Computed values

We ran PET-OMat-S (machine-learned potential) on tetragonal silver lanthanum ruthenium germanide (AgLaRu2Ge2) (P4mm, No. 99) and found that its bulk modulus K is 98 GPa. We ran DFT-PBEsol on orthorhombic Rb4HCl3 (Cmmm, No. 65) and found that its bulk modulus K is 15 GPa. We ran DFT-PBEsol on cubic zinc zirconium oxide (Zn6ZrO8) (Fm-3m, No. 225) and found that its bulk modulus K is 149 GPa. When monoclinic Ag2ZnSiS2Se2 (C2, No. 5) is calculated with DFT-PBEsol, the bulk modulus K is 65 GPa. When TaVMn (Imma) is calculated with PET-OMat-S (machine-learned potential), the bulk modulus K is 211 GPa. When rhombohedral intermetallic Mg2NiCu3 (R-3m, No. 166) is calculated with DFT-PBEsol, the bulk modulus K is 113 GPa. When SnTiO3 (P21/m) is calculated with DFT-r2SCAN, the bulk modulus K is 44 GPa. When SnTiO3 (R-3) is measured, the bulk modulus is 23 GPa (synchrotron powder diffraction in a diamond anvil cell to 19 GPa). When orthorhombic intermetallic Ti3Cu (Immm, No. 71) is calculated with DFT-PBEsol, the bulk modulus K is 128 GPa.